Computed values

## kesterite Cu2ZnSnSe4 (I-4)
MACE-MPA-0 (machine-learned potential) results
average volume per atom: 23.9 Å^3/atom
expt.: Cu2ZnSnSe4 (I-42m): volume = 22.93 Å³/atom (diffraction)

## TiSiC2 (P-4m2)
r2SCAN+rVV10 results
average volume per atom: 11.7 Å^3/atom